According to M05-2X, BiSbS2Te (P2/m, monoclinic) has a calculated band gap of 3.11 eV.
At the HSE06 level, Pd2Mo (I4/mmm, tetragonal) shows a calculated band gap of 0.00 eV.
At the SCAN level, PdMoTi (P4/nmm, tetragonal) (fixed VMoPd cell) shows a calculated band gap of 0.00 eV.
At the mTASK level, MgVO3 (Cmcm) (-0.8% biaxial strain in the (100) plane) shows a calculated band gap of 2.27 eV.
At the r²SCAN level, AlHfC2 (P4/mmm, tetragonal) (-1.2% [001] uniaxial strain) shows a calculated band gap of 0.00 eV.
According to HSE06, SnTiGe2O8 (Imm2, orthorhombic) has a calculated band gap of 3.49 eV.
According to r2SCAN+SOC, Sn2InPtBa (Imm2, orthorhombic) has a calculated band gap of 0.00 eV.
At the HSE06 level, ZrHfB4 (Immm, orthorhombic) shows a calculated band gap of 0.00 eV.
At the HSE03 level, Ga2Pd2ScY (P-3m1, trigonal) shows a calculated band gap of 0.00 eV.
According to GW (G₀W₀@HSE06), RbNaZn2Sb2 (P-3m1) has a calculated band gap of 1.51 eV.
According to HSE06, AlTlZnSe3Te (P1, triclinic) ((001) in-plane biaxial strain of -1.5%) has a calculated band gap of 1.30 eV.
According to MGGAC, SnC2N2S2 (P-1, triclinic) has a calculated band gap of 2.88 eV. Measurements on it find an optical gap of 3.37 eV (powder, diffuse reflectance).